Calculated properties

trigonal Al2PAs (space group P3m1, #156), -2% uniaxial strain along [0001]
functional: PET-MAD-S 1.6 (machine-learned potential)
volume: 21 Å³/atom

anatase-type ZrO2 (space group I41/amd), -2.25% uniaxial strain along [001], other dimensions held
functional: GW (G0W0@PBEsol)
computed smallest direct gap: 5.961 eV
measured: unstrained ZrO2 (monoclinic, P21/c): smallest direct gap 5.3 eV (electron energy loss spectroscopy)

hexagonal VTi2 (space group P-6m2, #187)
functional: PW91
volume: 16 Å³/atom

hexagonal chromium monoarsenide (space group P63/mmc, #194)
functional: PBE
density of states within about 0.2 eV of the Fermi level: 0.596 states/eV per atom
mean Fermi velocity: 4.207 10⁵ m/s
spin polarisation near the Fermi level: 26.06 %
largest spin moment on one atom: 2.539 μB
measured: CrAs (phase not stated): ordered moment 1.7 μB (for Cr, helimagnetic, ambient pressure, neutron diffraction)

hexagonal Mo2TiN3 (space group P63/mmc, #194)
functional: LDA
remark: doubtful: it includes the strain energy of another functional's geometry
energy of formation: -1.2 eV/atom

In3GaP3Sb (space group Pm)
functional: PBEsol
bulk modulus: 61 GPa

CoPt (space group Imm2)
functional: rSCAN
remark: doubtful: it includes the strain energy of another functional's geometry
energy of formation: -0.1 eV/atom
measured: CoPt (P4/mmm): formation enthalpy -26.8 kJ/mol (ordered)

tetragonal HfPbO2S (space group P4/mmm, #123), at 3 GPa
functional: PBE
hole mass (harmonic mean over directions): 0.294 m_e

FeCoPtNi (space group Pmm2), -0.8% uniaxial strain along [010]
functional: PBE
density of states within about 0.2 eV of the Fermi level: 0.994 states/eV per atom
mean Fermi velocity: 2.837 10⁵ m/s
spin polarisation near the Fermi level: -60.38 %
largest spin moment on one atom: 2.752 μB

rhombohedral K4PI (space group R-3m, #166)
functional: PBEsol
computed band gap: 0.0 eV

rhombohedral magnesium tin nitride (space group R-3m, #166)
functional: PET-OMat-S+D3(BJ) (machine-learned potential)
bulk modulus: 165 GPa

In2GaAlAs4 (space group R3m)
functional: LDA
energy of formation: -0.3 eV/atom

In2SeS, ultrathin sheet
functional: r²SCAN
remark: doubtful
ionization energy: 6.5 eV

monoclinic silver orthovanadate (space group C2/c, #15), +3% biaxial strain in the (001) plane
functional: r²SCAN
lattice constant a: 10.38 Å
lattice constant b: 5.137 Å
lattice constant c: 9.966 Å
density: 6.117 g/cm³
mean distance to the nearest neighbour: 1.904 Å
shortest distance from O to its first shell of neighbours: 1.714 Å
measured: Ag3VO4 (C2/c): a = 10.176, b = 4.978, c = 10.214 Å (single crystal, 100 K, single-crystal X-ray diffraction, on the paper's own axes)

Zr2W3N5 (space group I4/mmm)
functional: AM05
computed band gap: 0.0 eV

1T-stannic selenide, -3% uniaxial strain along [1-100]
functional: PBE+D3(BJ)
mean transverse strain: 0.957 %

In6AsSb5 (space group P3m1), +3% biaxial strain in the (0001) plane, other dimensions held
functional: PET-OMat-S (machine-learned potential)
energy relative to the unstrained cell: 17.26 meV/atom
mean in-plane stress, positive in tension: 2.388 GPa

monoclinic SnHfS3O (space group Cm, #8), +3.6% uniaxial strain along [010], other dimensions held
functional: PBE
hole mass (harmonic mean over directions): 1.179 m_e
energy relative to the unstrained cell: 10.64 meV/atom
uniaxial stress, positive in tension: 4.285 GPa

trigonal Mo2Se3Te (space group P3m1, #156), +0.8% biaxial strain in the (0001) plane
functional: PBE+D3(BJ)
lattice constant a: 3.358 Å
lattice constant c: 12.92 Å
density: 7.323 g/cm³
mean distance to the nearest neighbour: 2.568 Å
shortest distance from Mo to its first shell of neighbours: 2.533 Å
longest distance from Mo to its first shell of neighbours: 2.706 Å

MnFePdNi9 (space group Amm2)
functional: LDA
density of states within about 0.4 eV of the Fermi level: 1.211 states/eV per atom
spin polarisation near the Fermi level: -28.71 %
largest spin moment on one atom: 2.878 μB

monoclinic SiGe5N8 (space group Pm, #6), +1.2% biaxial strain in the (001) plane
functional: LDA
computed band gap: 2.3 eV

Nb8CN7 (space group P-3m1), +4.5% shear strain between [1-100] and [0001]
functional: PET-OMat-S (machine-learned potential)
energy relative to the unstrained cell: 10.78 meV/atom
shear stress: 7.090 GPa

TiPt4Te6Se4 (space group P3m1), +2.4% biaxial strain in the (0001) plane, other dimensions held
functional: rev-vdW-DF2
energy relative to the unstrained cell: 14.80 meV/atom
mean in-plane stress, positive in tension: 3.966 GPa

orthorhombic Sn2CuAu (space group Imm2, #44), -1.5% uniaxial strain along [010]
functional: PBEsol
density of states within about 0.2 eV of the Fermi level: 0.307 states/eV per atom
energy relative to the unstrained cell: 2.182 meV/atom
uniaxial stress, positive in tension: -2.210 GPa

MgS2 (space group R-3m), started as C2/m
functional: PET-MAD-S 1.6 (machine-learned potential)
energy relative to the R-3m structure: 0.00 meV/atom

trigonal SiGe (space group P3m1, #156), +3.6% uniaxial strain along [11-20]
functional: Tersoff (force field)
volume: 22 Å³/atom

rhombohedral Sn3Pb4S5Se2 (space group R3m, #160), -3% biaxial strain in the (0001) plane
functional: PBE
energy relative to the unstrained cell: 12.35 meV/atom
mean in-plane stress, positive in tension: -2.421 GPa

tetradymite-type Sb2SeTe2 (space group R-3m, #166), +1.5% uniaxial strain along [11-20]
functional: LDA
lowest optical phonon at the zone centre (negative if imaginary): 50.35 cm⁻¹

TiVO4 (space group P-421m)
functional: PBEsol
lattice constant a: 4.571 Å
lattice constant c: 5.784 Å
density: 4.473 g/cm³
mean distance to the nearest neighbour: 1.901 Å
shortest distance from V to its first shell of neighbours: 1.878 Å
longest distance from V to its first shell of neighbours: 1.943 Å

trigonal ZnMgSSe (space group P3m1, #156), +3% biaxial strain in the (0001) plane, other dimensions held
functional: PET-OMAD-S (machine-learned potential)
energy relative to the unstrained cell: 15.31 meV/atom
mean in-plane stress, positive in tension: 3.401 GPa

cubic BiFeCaPbO6 (space group F-43m, #216)
functional: PBE
remark: doubtful
density of states within about 0.2 eV of the Fermi level: 0.190 states/eV per atom
spin polarisation near the Fermi level: -79.47 %

rutile (titanium(IV) oxide)
functional: PBEsol
volume: 10 Å³/atom
measured: volume 10.39 Å³/atom (300 K, diffraction)